We ran r2SCAN meta-GGA on Co2B [I4/mcm] (+1.6% biaxial strain in the (001) plane, other dimensions held) and found that its total magnetic moment per atom is 0.9 μB per atom. Measurements on unstrained Co2B (I4/mcm) find a saturation moment per atom of 0.507 μB (printed per 3d atom). When ScInGaAl3P6 [P3] is calculated with HSE06 hybrid DFT, the hole eff. mass (directional harmonic avg.) is 0.708 mₑ, the modulus of rigidity (Hill average) is 34.05 GPa, the Young's modulus E in the Hill approximation is 89.61 GPa, the maximum zone-centre vibrational frequency of the computational cell is 413.6 cm-1, the enthalpy of mixing ΔH_mix from the P31m end members In2GaAl3P6 and Sc2GaAl3P6 is 1.825 meV per atom and the isotropic Poisson ratio (VRH) is 0.316. We ran SevenNet-l3i5 (machine-learned potential) on monoclinic Na2ZrO3 [C2/c] and found that its V/N is 16 A^3/atom. We ran r2SCAN meta-GGA on monoclinic Cu2ZnPbO4 [C2/m] and found that its density of states N(E) averaged over approximately EF ± 0.2 eV is 0.288 states/eV per atom. We ran r2SCAN meta-GGA on rhombohedral In3GaS3Se3 [R3] (-1% biaxial strain in the (0001) plane) and found that its V/N is 23 A^3/atom. We ran optB88-vdW on Ag2MgGeSeTe3 [Cm] and found that its V/N is 32 A^3/atom. We ran PET-OMAD-S (machine-learned potential) on orthorhombic MgZrTa [Cmme] and found that its bulk modulus K is 77 GPa. When TaNbRh4Al6 [I4/mmm] is calculated with optB86b-vdW, the computed energy gap is 0.0 eV. When orthorhombic ordered BaS0.25Se0.75 [Cmmm] is calculated with DFT (PBEsol), the static dielectric constant is 14. When La2Cr4Si3GeC2 [I4mm] is calculated with DFT (PBEsol) (remark: doubtful: the cell and its end members may not have kept one structure), the enthalpy of mixing ΔH_mix from the P4/mmm end members LaCr2Si2C and LaCr2Ge2C is -0.476 meV per atom. We ran DFT (PBEsol) on tetragonal BaMgPt2Zn [I-4m2] and found that its lowest ω_opt(Γ) (< 0 if imaginary) is 76.09 cm-1, its basal-plane ρe-ph at 300 K is 19.01 uOhm cm, its e-ph resistivity at 300 K (I ∥ c) is 17.36 uOhm cm, its λ is 0.245 and its electronic mean free path at T = 300 K is 11.84 nm. We ran r2SCAN meta-GGA on tetragonal Sc2Au2ZnCu [I4/mmm] and found that its V/N is 17 A^3/atom. When orthorhombic TiCuZnSn [Pmmm] is calculated with WC, the computed energy gap is 0.0 eV. When monoclinic ZnAlSiN3 [P21] is calculated with HSE06 hybrid DFT, the lowest ω_opt(Γ) (< 0 if imaginary) is 157.6 cm-1. We ran r2SCAN meta-GGA on cubic ZrTi3Ag4In4 [P-43m] and found that its V/N is 21 A^3/atom. When tetragonal InBi [P4/nmm] (+0.75% shear strain between [100] and [001]) is calculated with HSE06 hybrid DFT, the density of states N(E) averaged over approximately EF ± 0.2 eV is 0.213 states/eV per atom, the mean carrier speed at the Fermi energy is 7.225 10⁵ m/s, the strain energy is 0.156 meV per atom and the shear stress is 0.220 GPa. We ran DFT (PBEsol) on MgCN2 [R-3m] and found that its lowest ω_opt(Γ) (< 0 if imaginary) is 257.0 cm-1, its orientation-averaged phonon thermal conductivity at 300 K is 24.27 W/(m K), its lattice thermal conductivity perpendicular to the c axis at 300 K is 23.18 W/(m K), its lattice thermal conductivity parallel to c (300 K) is 26.43 W/(m K) and its orientation-averaged phonon thermal conductivity at 300 K for isotopically pure material is 25.02 W/(m K). We ran r2SCAN meta-GGA on orthorhombic ScIn2AlN4 [Amm2] (at 8 GPa) (remark: without LO-TO splitting) and found that its highest-frequency Γ mode without LO–TO splitting is 694 cm-1. When orthorhombic AuCa [Cmcm] is calculated with DFT-LDA (remark: without LO-TO splitting), the highest-frequency Γ mode without LO–TO splitting is 205 cm-1. When trigonal Fe2In3 [P-3m1] is calculated with HSE06 hybrid DFT, the V/N is 20 A^3/atom. We ran DFT (PBEsol) on trigonal MgLaCuP2 [P3m1] and found that its computed energy gap is 0.5 eV. We ran revTPSS on LaAg2Ga2 [I4/mmm] and found that its E_f is -0.4 eV atom⁻¹. When tetragonal Zr2AgCu [P4mm] is calculated with HSE06 hybrid DFT, the density of states N(E) averaged over approximately EF ± 0.2 eV is 0.475 states/eV per atom, the mean carrier speed at the Fermi energy is 5.475 10⁵ m/s, the modulus of rigidity (Hill average) is 52.45 GPa, the Young's modulus E in the Hill approximation is 136.4 GPa, the C11 is 165.2 GPa and the C12 is 78.74 GPa. When MgSe [F-43m] (on the lattice of MgPo) is calculated with DD-RSH-CAM, the computed smallest direct gap is 2.894 eV. Experiment gives unstrained MgSe (zinc blende, F-43m) a band gap of 4.05 eV (300 K). We ran revTPSS on tetragonal LaNiGe [I41md] and found that its computed energy gap is 0.0 eV. When tetragonal Fe2IrZn [P4/mmm] is calculated with r2SCAN meta-GGA, the total magnetic moment per atom is 1.6 μB per atom. We ran DFT (PBEsol) on MgGeN2 [I-42d] and found that its computed smallest direct gap is 2.592 eV. In the lab, MgGeN2 (Pna21) shows a band gap of 4.28 eV (film, optical transmittance). When hexagonal Hf2GaP [P63/mmc] is calculated with MACE-MPA-0 (machine-learned potential), the lowest ω_opt(Γ) (< 0 if imaginary) is 58.81 cm-1. When orthorhombic Ga2Al2P3Sb [Cmm2] is calculated with DFT-LDA, the V/N is 22 A^3/atom. When rhombohedral InAl3PSb3 [R3m] is calculated with PET-MAD-S 1.6 (machine-learned potential), the V/N is 28 A^3/atom. We ran DFT (PBEsol) on Sr3Sc2Cu2O5S2 [I4/mmm] and found that its lowest ω_opt(Γ) (< 0 if imaginary) is 18.36 cm-1. We ran DFT (PBEsol) on tetragonal RbIn4I5 [I4/m] (+2.25% biaxial strain in the (001) plane) and found that its strain energy is 5.270 meV per atom and its average of the two in-plane principal stresses (tension taken as positive) is 0.846 GPa.